With PBEsol, we obtain for gamma-titanium aluminide (P4/mmm) a volume per atom of 16 Å³ per atom.
With HSE06, we obtain for Zr4SnC2Se (P-6m2) (-0.75% biaxial strain in the (0001) plane) a volume per atom of 17 Å³ per atom.
With PET-OMAD-S (machine-learned potential), we obtain for Sc2Se3 (scandium(III) selenide) (Fddd) a volume per atom of 23 Å³ per atom.
In the lab, NbCr2 (Fd-3m) at ambient pressure shows a volume of 14.13 Å³/atom (diffraction). With PBEsol, we obtain for C15 NbCr2 (Fd-3m) (at 1.5 GPa) a volume per atom of 13 Å³ per atom.
Calculations on PdAgBr6 (C2/m) (+1.5% biaxial strain in the (001) plane) with r2SCAN+D3(BJ) yield a volume per atom of 29 Å³ per atom.
With r2SCAN, we obtain for HgZn3S2Se2 (R3m) (+2% biaxial strain in the (0001) plane) a volume per atom of 23 Å³ per atom.
With r2SCAN, we obtain for CeLi2Au3 (P4/mmm) a volume per atom of 18 Å³ per atom.
Calculations on Nb5Mo3 (P4/mmm) (-0.8% uniaxial strain along [001]) with PBEsol yield a volume per atom of 16 Å³ per atom.
Experimentally, SrZrO3 (Pnma) has a volume of 13.79 Å³/atom (diffraction). With HSE06, we obtain for tetragonal SZO a volume per atom of 14 Å³ per atom.
Calculations on Mg7NiO8 (P4/mmm) with rigid-ion Morse (force field) yield a volume per atom of 9 Å³ per atom.
Calculations on Fe3PtNi4 (C2/m) (-3% biaxial strain in the (010) plane) with EAM (force field) yield a volume per atom of 11 Å³ per atom.
Calculations on ZrMn6GaSn5 (P-6m2) with LDA yield a volume per atom of 16 Å³ per atom.
Calculations on HgPbSSe (P2/m) (at 3 GPa) with r2SCAN yield a volume per atom of 24 Å³ per atom.
With PBEsol, we obtain for CdHg5 (P-62m) a volume per atom of 23 Å³ per atom.
With r2SCAN, we obtain for Mg2ZnHg3O6 (C2/m) a volume per atom of 13 Å³ per atom.
With PET-OMAD-S (machine-learned potential), we obtain for SrCa3Au4 (P3m1) a volume per atom of 29 Å³ per atom.
With r2SCAN+D3(BJ), we obtain for TiVPb2S8 (P-3m1) a volume per atom of 21 Å³ per atom.
With PBEsol, we obtain for Fe5Ge2 (Ibam) (-1% biaxial strain in the (001) plane) a volume per atom of 12 Å³ per atom.
Calculations on NaSr3Ta2O9 (P-3m1) with PBEsol yield a volume per atom of 14 Å³ per atom.
Calculations on LaCoGaSi (Cmcm) with r2SCAN yield a volume per atom of 19 Å³ per atom.
Calculations on WTi2S2Se4 (P3m1) with rev-vdW-DF2 yield a volume per atom of 21 Å³ per atom.
With r2SCAN, we obtain for YCd4 (Pmma) a volume per atom of 23 Å³ per atom.
With PBEsol, we obtain for Mn2Ni3 (R-3m) (-1.2% biaxial strain in the (10-10) plane) a volume per atom of 10 Å³ per atom.
With SevenNet-l3i5+D3(BJ) (machine-learned potential), we obtain for C3H5AuFAs (P2_1/m) a volume per atom of 9 Å³ per atom.
Calculations on BeMnO2 (I-42d) with PET-OMat-S (machine-learned potential) (remark: not the ground state) yield a volume per atom of 10 Å³ per atom.
Calculations on NbHfSTe3 (P3m1) with optPBE-vdW yield a volume per atom of 28 Å³ per atom.
With PET-OMat-S (machine-learned potential), we obtain for HfOS (P213) a volume per atom of 15 Å³ per atom.
With OFR2, we obtain for Al3In3P2As3Sb (Pmm2) a volume per atom of 25 Å³ per atom.
With MACE-MPA-0 (machine-learned potential), we obtain for Sn3Sc2Se3Te3 (C2/m) a volume per atom of 29 Å³ per atom.
Calculations on InAl5As3P3 (P3m1) with HSE06 yield a volume per atom of 22 Å³ per atom.
With PET-OMat-S (machine-learned potential), we obtain for FePd2Se2 (Ibam) (-2.4% uniaxial strain along [010]) a volume per atom of 16 Å³ per atom.
Calculations on Zn2EuSb2 (P-3m1) with r2SCAN yield a volume per atom of 26 Å³ per atom.